First-principles data

Cr (space group Im-3m) by r2SCAN -> cell volume per atom 11.2 Å^3/atom; vs experiment: volume 11.99 Å³/atom (diffraction)
Fe$_2$Pt$_3$ intermetallic (space group R$\bar{3}$m) by EAM (force field) -> cell volume per atom 13.6 Å^3/atom